Computed values

| formula | space group | system | functional | remark | result | measured |
|---|---|---|---|---|---|---|
| monoclinic Mn8Ba8O21 | Pm, No. 6 | - | r²SCAN | - | mean atomic volume 14 Å³ per atom | - |
| cubic ScBaO3 | Pm-3m, No. 221 | - | r²SCAN | - | modulus of rigidity 50 GPa; Young's modulus 133 GPa | - |
| orthorhombic Mg4TeSe2S | Pmn2_1, No. 31 | - | r²SCAN | - | bulk modulus K 48 GPa | - |
| (0001) rhombohedral Gd2SeBr2 surface | R-3m, No. 166 | - | r2SCAN+D4 | - | surface energy 0.1 J m-2 | - |
| monoclinic Zn2MgTe3 | Cc, No. 9 | Si_i | r2SCAN+rVV10 | - | E_b of one added Si atom -3.22 eV; effective volume of one added silicon atom 24.1 Å3; change in total cell magnetisation on addition of one silicon atom 0.00 Bohr magnetons | - |
| tetragonal Sc3SiN | P4/mbm, No. 127 | - | r²SCAN | - | proportion of the equilibrium crystal habit covered by {001} faces 14.2 % | - |
| hexagonal Mo3Zn2O8 | P6_3mc, No. 186 | - | r2SCAN+U | - | computed minimum direct band gap 2.40 eV | smallest direct gap 1.9 eV (single crystal, photoelectrochemical photocurrent spectrum) |
| TbPt2In | P63/mmc | (11-20) surface | r²SCAN | - | r2SCAN energy change on adsorption of H2O without dissociation -0.97 eV | - |
| (01-12) trigonal Ni2LaCaSi2 surface | P-3m1, No. 164 | - | r²SCAN | on (01−12), nearest to Ni | DFT-r2SCAN energy of side-by-side NH3 dissociation products -1.16 eV | - |
| rhombohedral ordered PbSe0.5S0.5 | R-3m, No. 166 | - | HSE06 with spin-orbit coupling | - | minimum direct gap minus fundamental gap from HSE06 with spin-orbit coupling 0.00 eV | - |
| Zr4CN | Imma | - | r²SCAN | - | formation energy from the elements -1.0 eV/atom | - |
| Sb8S3 | R-3m | - | r2SCAN+rVV10 | - | volumetric mass density 5.80 g/cm^3; E_hull (compound itself excluded from the hull) 59 meV atom⁻¹; cohesive energy E_c 2.96 eV/atom; density of states at the Fermi level 0.05 per eV per atom | - |
| rhombohedral Ag2Pt3 | R-3m, No. 166 | B_i | r²SCAN | - | E_b of one added B atom 1.14 eV; effective volume of one added boron atom 9.9 Å3; change in total cell magnetisation on addition of one boron atom 0.00 Bohr magnetons | - |
| (100) cubic SnPr3 surface | Pm-3m, No. 221 | - | r²SCAN | - | surface energy 0.8 J m-2 | - |
| trigonal La4Pb2I3 | P-3m1, No. 164 | - | optB86b-vdW | - | interlayer slip barrier per unit area 1.40 meV/Å²; interlayer slip barrier (harder-to-shear interface if there are two) 1.40 meV/Å² | - |
| BaMn2P2 | I4/mmm | anion: P | r²SCAN | - | ΔE_hydrolysis (to PH3) -0.42 eV per H₂O | - |
| monoclinic Mo3Ba4O10 | P2_1, No. 4 | - | HSE | - | computed minimum direct band gap 0.98 eV | - |
| monoclinic FeMn4C2 | C2, No. 5 | - | r²SCAN | - | mean atomic volume 10 Å³ per atom | - |
| NASICON NaZr2P3O12 | - | - | HSE | - | computed band gap E_g 6.2 eV | - |
| orthorhombic ZrSrSe3 | Pnma, No. 62 | - | r²SCAN | - | bulk modulus K 49 GPa | - |
| trigonal Ge3TeSe2 | P-3m1, No. 164 | - | GGA-PBEsol | - | mean atomic volume 25 Å³ per atom | - |
| orthorhombic GaCuNi3 | Pnma, No. 62 | - | r²SCAN | 70% if the elements aren't told apart | percentage of total facet area from the dominant form in the equilibrium morphology 36 % | - |
| monoclinic GaZnBaF7 | P2_1/c, No. 14 | - | r²SCAN | - | single-particle level of the hole polaron measured from the VBM 3.26 eV; energy gain upon hole self-trapping 1.512 eV | - |
| hexagonal Y4TlN3 | P6_3/mmc, No. 194 | - | r²SCAN | - | mean atomic volume 18 Å³ per atom | - |